DFT results

Formula & Space group & Case & Functional & Remark & Result & measured \\
\hline
Ca2Ag3Sn & R-3m & - & SevenNet-l3i5 (machine-learned potential) & - & bulk modulus K 49 GPa & - \\
Cd$_3$Sn$_2$Te$_5$ & C2/m, No. 12 & - & DFT-LDA & without LO-TO splitting & ω$_{max}$(Γ) 126 1/cm & - \\
Mg$_2$Cu$_3$P & R$\bar{3}$m, No. 166 & - & HSE06 hybrid DFT & - & calculated E$_g$ 0.00 eV & - \\
SrTiF$_6$ & R$\bar{3}$m, No. 166 & - & HSE06 hybrid DFT & - & formation energy per atom -3.80 eV atom⁻¹ & - \\
chalcopyrite AgAlSe$_2$ & - & - & DSH & - & calculated smallest direct gap 2.876 eV & band gap = 2.55 eV \\
MgPb$_3$Sn$_2$Se$_6$ & P3m1, No. 156 & applied [11$\bar{2}$0]–[1$\bar{1}$00] shear of +1.8% & HSE06 hybrid DFT & - & calculated E$_g$ 0.28 eV & - \\
BiP$_5$ & Cm, No. 8 & - & rev-vdW-DF2 & - & atomic volume 21.2 Å³/atom & - \\
ZrAgIn$_2$ & P4/mmm, No. 123 & - & HSE06 hybrid DFT & doubtful: it includes the strain energy of another functional's geometry & formation energy per atom -0.31 eV atom⁻¹ & - \\